Computed values

Calculations on Mg$_{2}$Rh$_{4}$AlSi (P4/mmm) with PBEsol (remark: without LO-TO splitting) yield an ω$_{max}$(Γ) of 401 cm^-1.
Calculations on Ba$_{3}$Ti$_{2}$O$_{7}$ (I4/mmm) with rigid-ion Morse (force field) yield a bulk modulus B of 121 GPa.
With MACE-MPA-0 (machine-learned potential), we obtain for Mn$_{2}$OsAl$_{3}$ (P4/mmm) an isotropic shear modulus μ (Hill approximation) of 70.04 GPa, a modulus of elasticity (Hill average) of 176.1 GPa, an elastic constant C$_{11}$ of 167.9 GPa, an elastic constant C$_{12}$ of 109.0 GPa, an elastic constant C$_{13}$ of 94.73 GPa and an elastic constant C$_{33}$ of 158.4 GPa.
With rSCAN, we obtain for RbCdP (P-6m2) (on the lattice of CsCdP) a calculated band-gap energy of 0.26 eV.
With PET-OMat-S (machine-learned potential), we obtain for V$_{2}$B$_{3}$ (Cmcm) (+3% uniaxial strain along [100]) a strain energy of 9.093 meV/atom and a uniaxial stress (tension positive) of 10.89 GPa.
Calculations on Pb$_{5}$S$_{3}$Se$_{2}$ (R$\bar{3}$m) with SevenNet-l3i5 (machine-learned potential) yield a bulk modulus B of 50 GPa.
With GFN1-xTB (tight binding), we obtain for omega-Ti a softest optical mode frequency at q = 0 (negative if unstable) of -48.76 cm^-1.
Measurements on Si (Fd-3m) at ambient pressure find a volume of 20.02 Å³/atom (diffraction). Calculations on Si (C2/m) (at 1 GPa) with PET-OMat-S (machine-learned potential) yield a mean atomic volume of 21.0 A^3/atom.
Calculations on Pb$_{4}$Br$_{4}$ICl$_{3}$ (Cm) with rVV10 (remark: doubtful) yield a hole effective mass (harmonic mean over directions) of 1.804 mₑ.
With r2SCAN, we obtain for CuF$_{3}$ (P6$_{3}$22) (-3% biaxial strain in the (10-10) plane) a strain energy of 9.596 meV/atom and a mean in-plane stress σ$_{∥}$ (positive = tensile) of -4.830 GPa.
In experiments on NaNiO2 (monoclinic Jahn-Teller distorted layered structure, C2/m), the ordered moment is 1 μB (powder, for Ni, neutron diffraction). With HSE12s, we obtain for NaNiO$_{2}$ (P2$_{1}$/c) a highest spin magnetic moment among all atomic sites of 0.988 μB.
Calculations on B2 TiCo (Pm-3m) (+3% biaxial strain in the (110) plane, other dimensions held) with LDA yield a magnetic moment per atom of 0.00 μB/atom.
With PET-MAD-S 1.6 (machine-learned potential), we obtain for tetragonal SrTiO$_{3}$ (+1% uniaxial strain along [100]) a strain energy of 0.996 meV/atom and a uniaxial stress (tension positive) of 2.668 GPa.
With r2SCAN, we obtain for RuPt$_{2}$Zn (P4/mmm) an in-plane ρ$_{0}$ × λ (⊥ c) of 7.818 10⁻¹⁶ Ω m² and a product of resistivity and electron mean free path along the c direction of 7.061 10⁻¹⁶ Ω m².
Calculations on HfRuIrAl (F$\bar{4}$3m) with HSE06 yield a calculated band-gap energy of 0.64 eV.
Calculations on Ba$_{2}$CaCdC$_{4}$O$_{12}$ (Pm) with r2SCAN yield an E$_{f}$ of -2.22 eV per atom.